Calculated properties

Compound & Symmetry & Case & Method & Remark & Result & experiment \\
\hline
AgZnVO$_4$ & I$\bar{4}$, No. 82 & (100) in-plane biaxial strain of +1.6%, no out-of-plane cell relaxation & WC & - & calculated minimum direct band gap 2.468 eV & - \\
Pb$_2$CdSnTe$_4$ & P4mm, No. 99 & (110) in-plane biaxial strain of -0.8% & HSE & - & calculated energy gap 0.0 eV & - \\
CuPS$_3$ & P4$_2$/mnm, No. 136 & - & GGA-PBEsol & - & calculated minimum direct band gap 1.274 eV & band gap = 2.2 eV (298 K, UV-vis diffuse reflectance) \\
CaTaVO6 & Cm & - & GGA-PBEsol & doubtful & hole effective mass m$_h$* harmonically averaged over directions 2.039 mₑ & - \\
In$_3$AlN$_4$ & Pm, No. 6 & - & GGA-PBEsol & without LO-TO splitting & ω$_{max}$(Γ) 660 cm-1 & - \\
V$_6$AgNi & Pm$\bar{3}$, No. 200 & - & GGA-PBEsol & doubtful & resistivity ρ at 300 K 176 uOhm cm & - \\
CdZn3TeSe3 & Pm & - & GGA-PBEsol & - & transverse sound velocity v$_t$ of the polycrystalline aggregate 2.046 km s⁻¹; elastic Debye temperature θ$_D$ 233.2 K & - \\
ZnAlPSe & R3m & +1.6% biaxial strain in the (0001) plane & HSE & - & calculated energy gap 2.9 eV & - \\
Sc$_3$In$_2$Ga & P4/mmm, No. 123 & - & HSE & - & mean atomic volume 21 A^3/atom & - \\
In$_4$GeSb$_2$Se & I$\bar{4}$2m, No. 121 & - & MS1 & - & calculated energy gap 0.0 eV & - \\
KNaCdTe$_2$ & I$\bar{4}$m2, No. 119 & - & PET-OMAD-S (machine-learned potential) & - & E$_{form}$ -0.7 eV atom⁻¹ & - \\
Ni$_4$PdPt$_3$ & I4/mmm, No. 139 & - & PET-OMat-S (machine-learned potential) & without LO-TO splitting & ω$_{max}$(Γ) 253 cm-1 & - \\
Ag2HgSnTe4 & I-42m & - & PET-OMat-S (machine-learned potential) & - & mean atomic volume 35 A^3/atom & - \\
HgIn$_4$As$_4$S & R3m, No. 160 & - & r2SCAN+D3(BJ) & doubtful: the gap is so narrow that the bands may be crossed or inverted & calculated minimum direct band gap 0.070 eV & - \\
GeSi7 & I-42m & - & LDA+SOC & - & calculated energy gap 0.4 eV & - \\
Hg$_8$SeTe$_7$ & P$\bar{4}$2m, No. 111 & - & N12 & - & E$_{form}$ -0.2 eV atom⁻¹ & - \\